DFT results

InAlN2 (P3m1)
functional: PBEsol+D3(BJ)
computed smallest direct gap: 0.932 eV
measured: Al0.5In0.5N (alloy, wurtzite, P63mc): optical gap = 2.56 eV (film, sputtered on sapphire, degenerate n-type 10^20-10^21 cm-3, Burstein-Moss shifted)

trigonal yttrium gallium nitride (YGaN2) (P3m1), -1.5% biaxial strain in the (11-20) plane
functional: LDA
computed smallest direct gap: 1.178 eV

InGaN2 (R3m), -0.5% uniaxial strain along [0001]
functional: revPBE
computed smallest direct gap: 0.314 eV
measured: In0.5Ga0.5N (alloy, wurtzite, P63mc): band gap = 1.75 eV (film, 295 K, optical absorption)

ZrSiO4 (I41/amd)
functional: GLLB-SC
computed smallest direct gap: 8.492 eV

rutile MgF2, -1% uniaxial strain along [001]
functional: PBE+D3(BJ)
computed smallest direct gap: 7.044 eV
measured: unstrained MgF2 (P42/mnm): optical gap = 11.8 eV (single crystal)

trigonal cadmium mercury sulfide (Cd2HgS3) (P3m1)
functional: GW (G₀W₀@PBE)
computed smallest direct gap: 0.967 eV

delafossite AgInO2 (R-3m), at 16 GPa
functional: SCAN
computed smallest direct gap: 1.788 eV
measured: AgInO2 (3-layer polytype, R-3m) at ambient pressure: smallest direct gap = 3.0 eV (powder, diffuse reflectance)

In2AlN3 (P3m1)
functional: HSE06@PBE
computed smallest direct gap: 1.324 eV

ZB InP, +2% biaxial strain in the (110) plane, other dimensions held
functional: GW (G₀W₀@PBE)
computed smallest direct gap: 0.940 eV
measured: unstrained InP (zincblende, F-43m): band gap = 1.34 eV (300 K, direct)

cubic hafnium nickel germanide (HfNiGe) (F-43m), -3.6% biaxial strain in the (001) plane, other dimensions held
functional: WC
computed smallest direct gap: 1.065 eV

Al2ScInN4 (R-3m)
functional: PBEsol
computed smallest direct gap: 2.299 eV

rhombohedral rubidium indium selenide (RbInSe2) (R-3m)
functional: HSE06@PBE
computed smallest direct gap: 2.077 eV

orthorhombic cesium oxide (CsO) (Immm), +1.2% biaxial strain in the (001) plane
functional: WC
computed smallest direct gap: 1.778 eV

w-BN, -1.6% biaxial strain in the (11-20) plane
functional: GW (G₀W₀@PBEsol)
computed smallest direct gap: 10.32 eV
measured: BN (hexagonal (h-BN), P63/mmc): smallest direct gap = 6.45 eV (film, doped, 300 K, photocurrent excitation spectroscopy)

CsCaH3 (Pm-3m)
functional: PBEsol0
computed smallest direct gap: 4.753 eV

ZB GaAs
functional: PBE+D3
computed smallest direct gap: 0.530 eV
measured: band gap = 1.35 eV (cubic)

trigonal magnesium beryllium selenide (MgBeSe2) (P3m1)
functional: PBEsol
computed smallest direct gap: 2.554 eV

trigonal scandium indium aluminum nitride (ScInAlN3) (P3m1), +1% uniaxial strain along [0001]
functional: GW (G₀W₀@PBEsol)
computed smallest direct gap: 3.489 eV

zincblende AlAs
functional: PBE+D3
computed smallest direct gap: 1.904 eV
measured: smallest direct gap = 3.03 eV (zinc blende, 300 K)

KNa2CuO2 (I4mm), at 4 GPa
functional: r²SCAN
computed smallest direct gap: 2.674 eV

tetragonal rubidium nitride (RbN3) (P4/mmm), at 12 GPa
functional: GW (G₀W₀@LDA)
computed smallest direct gap: 6.621 eV

zinc-blende CdTe (F-43m)
functional: PBE0
computed smallest direct gap: 2.050 eV
measured: band gap = 1.44 eV (cubic, direct)

rhombohedral strontium mercury oxide (SrHgO2) (R-3m)
functional: HSE06@PBE
computed smallest direct gap: 4.391 eV

cubic zinc oxide (ZnO) (F-43m), +3% biaxial strain in the (111) plane
functional: PBEsol
computed smallest direct gap: 0.452 eV
measured: unstrained ZnO (zinc blende, F-43m): band gap = 3.27 eV

rhombohedral MgCN2 (R-3m), +1.2% biaxial strain in the (0001) plane
functional: PBE
computed smallest direct gap: 4.624 eV

rhombohedral B2AsSb (R3m), +4.5% biaxial strain in the (11-20) plane
functional: HSE06@PBE
computed smallest direct gap: 1.473 eV

NaCl-type NaBr
functional: WC
computed smallest direct gap: 4.081 eV
measured: band gap = 7.1 eV

tetragonal B2NP (I-42d), +0.5% biaxial strain in the (110) plane
functional: GLLB-SC
computed smallest direct gap: 3.587 eV

zincblende GaP, at 1 GPa
functional: r²SCAN
computed smallest direct gap: 2.378 eV
measured: GaP (F-43m) at ambient pressure: smallest direct gap = 2.9 eV (0 K)

AgBiS2 (R-3m)
functional: HSEsol
computed smallest direct gap: 1.706 eV

Mg2ZnO3 (I4/mmm), +0.75% biaxial strain in the (001) plane
functional: MS2
computed smallest direct gap: 3.598 eV

rutile SnO2 (P42/mnm), at 12 GPa
functional: GW (G₀W₀@PBE)
computed smallest direct gap: 3.063 eV
measured: SnO2 (P42/mnm): band gap = 3.5 eV (n-type electrode)